First-principles data

B1 AlN by PBE → volume 8.4 Å³ per atom [experiment: AlN (P63mc): volume = 10.43 Å³/atom (diffraction)]
InAlSb2 (R3m) by LAK → volume 34.0 Å³ per atom
trigonal Se, (0001) biaxial strain, ε = -0.8% by optB88-vdW → volume 25.9 Å³ per atom [experiment: unstrained Se (P3121): volume = 26.10 Å³/atom (diffraction)]
ordered HgTe0.25Se0.75 (P-43m), (001) biaxial strain, ε = +1% by PBEsol → volume 30.5 Å³ per atom
LaTi2Ga2Sb (P4mm), at a pressure of 2 GPa by PBE → volume 21.8 Å³ per atom
TaNbC2 (Fd-3m) by PET-MAD-S 1.6 (machine-learned potential) → volume 11.2 Å³ per atom
Ru3Pd2Ge2Si3 (Cmmm), at a pressure of 4.5 GPa by r2SCAN → volume 13.2 Å³ per atom
InS (I4/mcm), at a pressure of 2 GPa by r2SCAN → volume 24.2 Å³ per atom [experiment: InS (Pnnm) at ambient pressure: volume = 23.29 Å³/atom (diffraction)]
HfSiSe (P4/nmm) by PBE → volume 18.3 Å³ per atom [experiment: volume = 18.27 Å³/atom (diffraction)]
Zr2Nb6C3N5 (P3m1) by PET-MAD-S 1.6 (machine-learned potential) → volume 11.8 Å³ per atom
B2S2Te (I41md), -3.6% uniaxial strain along [110] by PET-MAD-S 1.6 (machine-learned potential) → volume 16.6 Å³ per atom
GeSc2TiO6 (R3) by PET-OMAD-S+D3(BJ) (machine-learned potential) → volume 11.4 Å³ per atom
wadsleyite (Mg2SiO4), uniaxially strained by -0.5% along [001] by rigid-ion Morse (force field) → volume 9.9 Å³ per atom [experiment: unstrained Mg2SiO4 (Imma): volume = 9.63 Å³/atom (diffraction)]
ZrSSe (P3m1) by PBE+D3(BJ) → volume 22.9 Å³ per atom
La3FeAl2O9 (P4/mmm), uniaxially strained by -1% along [001] by PET-OMat-S (machine-learned potential) → volume 11.2 Å³ per atom
MgZn2O3 (P3m1) by LDA+U → volume 11.5 Å³ per atom
anti-K2NiF4-type Ba4Sb2O by r2SCAN → volume 36.5 Å³ per atom [experiment: volume = 33.55 Å³/atom (diffraction)]
Y2MnIr2Al9 (Cmcm) by PBE → volume 16.8 Å³ per atom
In5AlAs6 (Cm) by PBE → volume 28.5 Å³ per atom
BaSrSn2Se6 (Imm2) by r2SCAN → volume 29.1 Å³ per atom
RuNiGe (P63/mmc) by PBEsol → volume 12.7 Å³ per atom
3R-LaCuO2, (0001) biaxial strain, ε = -1.5% by r2SCAN → volume 17.8 Å³ per atom [experiment: unstrained LaCuO2 (R-3m): volume = 18.10 Å³/atom (diffraction)]
CuAu-ordered Ga2SbAs (P-4m2), +2.25% biaxial strain in the (100) plane by PET-OMAD-S+D3(BJ) (machine-learned potential) → volume 25.4 Å³ per atom
InAlN2 (P3m1) by PBEsol → volume 12.9 Å³ per atom